{"compound": "Mo2 Ta6 Ti3 W1", "space_group": "Immm", "method": "EAM (force field)", "volume [Å³ per atom]": 17.2}
{"compound": "Nb1 Si2 V2", "space_group": "P4/mbm", "method": "r2SCAN", "electronic DOS in a window of about ±0.2 eV centered on the Fermi energy [states/eV per atom]": 0.753}
{"compound": "Cu1 Mg1 Sc1 Zn1", "space_group": "F-43m", "method": "SCAN", "electronic DOS in a window of about ±0.2 eV centered on the Fermi energy [states/eV per atom]": 0.504, "avg. Fermi velocity v_F [10⁵ m/s]": 5.791}
{"compound": "CdZn3S3Te", "space_group": "P3m1", "system": "-1.5% uniaxial strain along [1-100]", "method": "Stillinger-Weber (force field)", "frequency of the lowest Γ-point optical mode (negative values denote imaginary frequencies) [cm^-1]": 56.61}
{"compound": "As2 B4 P1 Sb1", "space_group": "Pmm2", "system": "biaxially strained by -0.5% in the (100) plane", "method": "r2SCAN", "E_strain [meV/atom]": 0.835, "mean in-plane stress (negative in compression) [GPa]": -1.807}
{"compound": "Zr2Se", "space_group": "P63/mmc", "system": "+1% biaxial strain in the (11-20) plane", "method": "LDA", "volume [Å³ per atom]": 21.0, "experiment": "unstrained Zr2Se (Pnnm): volume = 19.91 Å³/atom (diffraction)"}
{"compound": "W1 Zr4", "space_group": "I4/m", "system": "in the Ti4W lattice", "method": "PET-OMat-S (machine-learned potential)", "remark": "without LO-TO splitting", "highest phonon wavenumber at q = 0 (without LO–TO splitting) [cm^-1]": 239}
{"compound": "Au1 Sr2", "space_group": "Fm-3m", "method": "r2SCAN", "elastic constant C44 [GPa]": 0.89, "ν_VRH": 0.410}
{"compound": "Cd1 Cu2 Hf1 Se2 Te2", "space_group": "Fmm2", "system": "+1% biaxial (001) strain at constant perpendicular cell length", "method": "r2SCAN", "remark": "without LO-TO splitting", "highest phonon wavenumber at q = 0 (without LO–TO splitting) [cm^-1]": 223}
{"compound": "Pt1 Zr3", "space_group": "Pm-3n", "method": "HSE03", "incompressibility [GPa]": 139}
{"compound": "C4 Si3 Ti1", "space_group": "P-4m2", "method": "PBEsol", "elastic constant C13 [GPa]": 138.8, "elastic constant C33 [GPa]": 343.8, "elastic constant C44 [GPa]": 74.74, "ν_VRH": 0.300, "longitudinal sound speed in the polycrystalline material [km/s]": 9.855, "transverse sound velocity v_t of the polycrystalline aggregate [km/s]": 5.265}
{"compound": "Cu1 La1 Sn1", "space_group": "P63mc", "system": "in the LaAuSn lattice", "method": "PBEsol", "electronic DOS in a window of about ±0.2 eV centered on the Fermi energy [states/eV per atom]": 0.182}